| Compound | Symmetry | System | Theory | Theoretical Eg [eV] | observed |
|---|---|---|---|---|---|
| ordered Sc₀.₅In₀.₂₅Ga₀.₂₅N | No. 25 | - | GW (G0W0 from PBE) | 2.71 | - |
| wurtzite AlN | - | (112̄0) facet, 7.8-Å-thick slab | PBE | 2.70 | bulk AlN (2H, P63mc): band gap 6.2 eV (300 K) |
| SnLi₂N₂ | No. 164 | (101̄1) facet, 7.5-Å-thick slab | PBEsol | 0.86 | - |
| IrSbTe | No. 29 | (100) facet, 6.4-Å-thick slab | revPBE | 0.46 | - |
| MgHgSeTe | P3m1 | (11-20) surface, 4.4 Å film | revTPSS | 2.26 | - |
| 4H-SnS2 | P63mc | - | LDA | 0.87 | band gap 2.22 eV (4-layer polytype, optical absorption) |
| rock salt AgCl | No. 225 | (001) facet, 5.5-Å-thick slab | PBEsol | 1.27 | bulk AgCl (rock-salt, Fm-3m): band gap 3.3 eV (indirect) |
| ordered W₀.₅Mo₀.₅S₁.₂₅Se₀.₇₅ | No. 8 | 2D form, 2 ML | HSE06@PBE | 1.72 | - |
| GdInN2 | R-3m | - | HSE06+D3(BJ) | 2.08 | - |
| ε-GaTe | No. 187 | 2D form, 3 ML | HSE06 | 1.18 | GaTe (C2/m): band gap 1.67 eV (nanostructure, 4 layers, room-temperature photoluminescence peak) |
| ordered GaP₀.₈Sb₀.₂ | No. 44 | - | HSE06@PBE | 1.24 | - |
| Y4TaSbNb2O16 | C2 | - | PBEsol | 3.26 | - |
| 2H-WS₂ | No. 194 | 2D form, 2 ML | PBE0@PBE | 2.65 | WS2 (monolayer, P63/mmc): optical gap 2.0 eV (monolayer, film, photoluminescence) |
| WMoS2Se2 | Cm | sheet, 1 layer | PBE+D3(BJ) | 1.70 | WMoS2Se2 (alloy, P63/mmc): optical gap 1.74 eV (nanostructure, UV-Vis absorbance) |
| CdMgZn2S3Se | Cm | - | LDA | 1.53 | - |
| HfGeO₄ | No. 65 | (100) facet, 6.5-Å-thick slab | vdW-DF2 | 1.61 | - |
| Sb₂SSeTe | No. 160 | 2D form, 1-layer-thick film | PBE+D3(BJ) | 0.94 | - |
| tetragonal WSi₂ | No. 139 | (001) facet, 3.9-Å-thick slab | AM05 | 0.00 | WSi2 (hexagonal, P6222): band gap 0.4 eV (film, resistivity vs temperature) |
| Ti₂Hf₂C₃N | No. 166 | - | LDA | 0.00 | - |
| La₃SiI₅ | No. 2 | (010) facet, 8.7-Å-thick slab | HSE06 | 1.00 | - |
| wurtzite SiGe | P63mc | - | HSE06@PBE | 1.00 | Si0.5Ge0.5 (alloy, amorphous): optical gap 1.45 eV (film, hydrogenated a-Si,Ge:H, about 50 at.% Ge, glow discharge, Tauc plot) |
| ordered In₀.₅Ga₀.₅N | No. 156 | - | HSE06@PBE | 1.36 | In0.5Ga0.5N (alloy, wurtzite, P63mc): band gap 1.75 eV (film, 295 K, optical absorption) |
| ScSb₃SeTe₅ | - | 2D form | PBE | 0.72 | - |
| NiWMoTiGe₈ | No. 6 | - | LAK | 0.00 | - |